Simulation summary

- NbHfN (P4/nmm): DFT-PBEsol volume 14 Å³/atom
- Zn3Se2S (Cc): DFT (r2SCAN) lattice thermal conductivity in its best direction at 300 K by the Boltzmann equation in r2SCAN 15.68 W/(m K)
- Ga$_{3}$La$_{4}$Ge (Pmm2): DFT (r2SCAN) density 6.24 g/cm³, energy above competing phases 15 meV/atom, cohesive energy 4.29 eV/atom, states at Fermi level 0.62 per eV per atom
- InTi$_{2}$N MAX phase: anisotropic Eliashberg theory in r2SCAN superconducting temperature by anisotropic Eliashberg theory in r2SCAN, with any correction for spin-orbit coupling 1.8 K
- dimolybdenum trioxide (R-3c), temperature: 300, mass of: O, mass: 48.0: Boltzmann equation in r2SCAN, with O's mass set to 48 (remark: without scattering by electrons) lattice thermal conductivity along b at 300 K by the Boltzmann equation in r2SCAN, with one element's mass changed 21.42 W/(m K), lattice thermal conductivity along c at 300 K by the Boltzmann equation in r2SCAN, with one element's mass changed 29.98 W/(m K)
- B2 RuGa (Pm-3m): DFT (r2SCAN) volume 13 Å³/atom; vs experiment: volume 13.64 Å³/atom (diffraction)
- Ga$_{3}$K$_{2}$ (I4/mmm): hybrid DFT (HSE06) computed band gap 0.7 eV
- dicobalt germanide (Pnma): r2SCAN, with independent particles film's extinction coefficient k at 365 nm 2.11, film's refractive index n at 365 nm 2.18
- Sr-gehlenite (Al$_{2}$Sr$_{2}$SiO$_{7}$) (Cmm2): DFT (r2SCAN) shear modulus 55 GPa, Young's modulus 140 GPa
- Sc4CoZn3 (Im-3m): DFT (r2SCAN) bulk modulus 85 GPa
- Mn$_{3}$TlS$_{6}$ (P-3m1): DFT (r2SCAN) density 4.70 g/cm³, energy above competing phases 30 meV/atom, cohesive energy 3.68 eV/atom, states at Fermi level 0.29 per eV per atom
- barium gadolinium niobate (I4/m): DFT (r2SCAN) (remark: the magnetic order is undecided) net magnetic moment 0.7 μB/atom
- rock salt zirconium monoarsenide: DFT-PBEsol phonon-limited resistivity at 300 K along the best direction 33.61 μΩ cm, ratio of the highest to the lowest resistivity by direction 1.00, phonon-limited resistivity at 77 K by Ziman's formula 6.42 μΩ cm, rise of the phonon-limited resistivity with temperature at 300 K 0.350 % per K, Drude lifetime of the electrons at 300 K 4.0 fs, plasma energy in PBEsol 6.07 eV
- YTaB4 (P6/mmm): DFT (r2SCAN) ratio of the second-greatest to the greatest of the three principal plasma energies 1, share of sunlight that a flat surface absorbs 45 %, transmittance of daylight through a film 10 nm thick 23 %, plasmonic quality −ε1/ε2 at 633 nm 0.00, reflectance at 633 nm 54 %, contrast of the reflectance between polarisations at 633 nm 1 points
- ordered CuAlTe$_{0.5}$Se$_{1.5}$ (C2): r2SCANh electronic permittivity 6.76, lowest optical vibration at Γ 63 cm⁻¹, highest vibration at Γ, with the longitudinal shift 382 cm⁻¹
- xenotime-type dysprosium orthoarsenate: r2SCANh (remark: without LO-TO splitting) highest zone-center phonon frequency 910 cm-1; vs experiment: highest zone-centre phonon 893 cm⁻¹ (polarised Raman)
- AlCuZr$_{4}$ (I422), (112) facet: DFT (r2SCAN) work function 3.8 eV
- SrGeSe$_{2}$ (Pmc2$_{1}$): phonons at Γ and the response to a field (r2SCAN+rVV10) static permittivity, as AMSET was given it 22.4, polar phonon's effective energy 22 meV
- Zn3Ta2O8 (C2/c): Boltzmann equation in r2SCAN share of the lattice thermal conductivity that is tunnelling between modes at 300 K by the Boltzmann equation in r2SCAN 6.97 %, ratio of the best direction's lattice thermal conductivity to the worst's at 300 K by the Boltzmann equation in r2SCAN 1.29, lattice thermal conductivity in r2SCAN at 300 K in the worst direction 4.99 W/(m K), mean width of the phonons, as a share of their frequency, at 300 K by the Boltzmann equation in r2SCAN 2.10 %, mean lattice thermal conductivity at 300 K by the Boltzmann equation in r2SCAN 5.61 W/(m K)
- Sc5Ti3N8 (R-3m): r2SCAN with the coupling to phonons Sommerfeld coefficient γ in r2SCAN, with any correction for spin-orbit coupling 13.09 mJ/(mol K²)
- TiSc$_{2}$O$_{5}$ (Amm2): DFT (r2SCAN) volume 12 Å³/atom
- BeHg$_{3}$Se$_{4}$ (I-42m): r2SCAN+rVV10 formation energy -0.4 eV/atom
- ZrRb$_{2}$Te$_{3}$ (P2$_{1}$/c): r2SCAN+rVV10 net magnetic moment 0.0 μB/atom
- La$_{2}$PbTe$_{4}$ (C2/m): r2SCAN+rVV10 net magnetic moment 0.0 μB/atom
- Hf$_{3}$AlN$_{4}$ (Pm-3m), (310) facet: DFT (r2SCAN) surface energy 1.2 J/m2
- Ga$_{5}$AgTe$_{8}$ (P-42m): r2SCAN+rVV10 net magnetic moment 0.0 μB/atom
- Ag$_{3}$Pt$_{13}$ (P-6m2): DFT (r2SCAN) density 19.05 g/cm³, energy above competing phases 60 meV/atom, cohesive energy 5.12 eV/atom, states at Fermi level 0.98 per eV per atom
- PdCuF$_{4}$ (P2$_{1}$/c): DFT (r2SCAN) formation energy -1.6 eV/atom
- LaGaSn (P3m1): DFT (r2SCAN) transmittance of daylight through a film 10 nm thick 22 %, plasmonic quality −ε1/ε2 at 633 nm 0.00, reflectance at 633 nm 48 %, contrast of the reflectance between polarisations at 633 nm 2 points
- Re$_{3}$Ta$_{5}$ (P4/mmm), $\mathrm{H_{i}}$ center: DFT (r2SCAN) binding energy of one added H atom -0.01 eV, volume that one added H atom takes up 3.2 Å³, change of the cell's net moment with one H atom added 0.00 μB
- ordered ZnSe$_{0.2}$S$_{0.8}$ (I-4m2): DFT (r2SCAN) lattice thermal conductivity in its best direction at 300 K by the Boltzmann equation in r2SCAN 19.69 W/(m K)
- Tb$_{2}$SeS$_{2}$ (Pnma): DFT (r2SCAN) volume 23 Å³/atom